DFT results

PdCuNiSn2 (P3m1) / rMS-RPBEl / formation energy: -0.23 eV per atom
GeHf$_3$C$_3$Sn (Pmm2) / hybrid DFT (HSE06) (remark: doubtful: it includes the strain energy of another functional's geometry) / formation energy: -0.04 eV per atom
CaYCuSe$_3$ (Cmcm) / optPBE-vdW (remark: doubtful: it includes the strain energy of another functional's geometry) / formation energy: -1.57 eV per atom
FeSeS (Pmn21) / DFT (LDA) (remark: doubtful: it includes the strain energy of another functional's geometry) / formation energy: -0.68 eV per atom
Mg$_3$La$_3$Cu$_2$AuZn$_3$ (Imm2) / r2SCAN+SOC / formation energy: -0.34 eV per atom
LaMo$_2$Ge$_2$C (P4/mmm) / PET-OMAD-S (machine-learned potential) / formation energy: -0.44 eV per atom
CsRbSrTe$_2$O$_8$ (R3m) / DFT (LDA) (remark: doubtful: it includes the strain energy of another functional's geometry) / formation energy: -1.80 eV per atom
Na$_5$LiTePo$_2$ (Imm2) / DFT (r2SCAN) / formation energy: -1.01 eV per atom
AlB$_3$N$_3$P (R3m) / RPA@r2SCAN / formation energy: -0.69 eV per atom
C11b TaNi$_2$ / DFT-PBEsol / formation energy: -0.35 eV per atom
Hf$_3$Ti$_3$Mo$_2$Ga$_4$ (C2/m) / optB88-vdW (remark: doubtful: it includes the strain energy of another functional's geometry) / formation energy: -0.39 eV per atom
Mg$_3$Y$_3$ZnSi$_2$ (P$\bar{6}$2m) / DFT-PBEsol / formation energy: -0.55 eV per atom
Sr$_2$CdIn$_3$ (Cm) / DFT (r2SCAN) / formation energy: -0.57 eV per atom
HfTaW2Mo4 (P4/mmm) / rSCAN (remark: doubtful: it includes the strain energy of another functional's geometry) / formation energy: -0.09 eV per atom
In$_2$AlGaP$_2$Sb$_2$ (Cm) / DFT (LDA) / formation energy: -0.19 eV per atom
Zr$_4$V$_2$C$_3$ (P31m) / mBEEF / formation energy: -0.49 eV per atom
LiCdBiF$_6$ (P3) / SevenNet-0 (machine-learned potential) / formation energy: -2.42 eV per atom
In$_2$MnSnS$_4$ (I$\bar{4}$2m) / DFT-PBEsol / formation energy: -0.34 eV per atom
NbNi$_3$ (Pm$\bar{3}$m) / DFT (r2SCAN) / formation energy: -0.11 eV per atom [experimental value: NbNi3 (Pmmn): formation enthalpy -130 kJ/mol (give or take 0.049, by calorimetry)]
CdRu$_2$Al$_3$ (P4/mmm) / DFT-PBEsol / formation energy: -0.45 eV per atom
La$_3$Zn (P4/mmm) / rMS-RPBEl (remark: doubtful: it includes the strain energy of another functional's geometry) / formation energy: -0.16 eV per atom
InBNP (Pmc2$_1$) / hybrid DFT (HSE06) (remark: doubtful: it includes the strain energy of another functional's geometry) / formation energy: -0.10 eV per atom
Mg2RhAl3 (R-3m) / rev-vdW-DF2 / formation energy: -0.41 eV per atom
Hf$_2$TiV$_6$Mn$_3$ (Immm) / DFT-PBEsol / formation energy: -0.08 eV per atom
Ga2MoVTa2 (P-4m2) / DFT-PBEsol / formation energy: -0.23 eV per atom
CdGa$_2$HfO$_6$ (P$\bar{3}$m1) / r2SCAN+D3(BJ) / formation energy: -2.34 eV per atom
BaGa$_2$Se$_4$ (Cccm) / r2SCAN+D4 / formation energy: -1.28 eV per atom
Cd$_3$Sc$_3$As$_3$SeS$_2$ (Cm) / rVV10+SOC / formation energy: -0.82 eV per atom
BaAgGa$_3$ (I4mm) / hybrid DFT (HSE06) / formation energy: -0.39 eV per atom
Ga5NPAs3 (Cm) / DFT (LDA) / formation energy: -0.32 eV per atom
iron thiogermanate (I$\bar{4}$2m) / PET-OMat-S (machine-learned potential) / formation energy: -0.25 eV per atom
Sr$_2$BaPbS$_4$ (P2/m) / DFT-PBEsol / formation energy: -1.77 eV per atom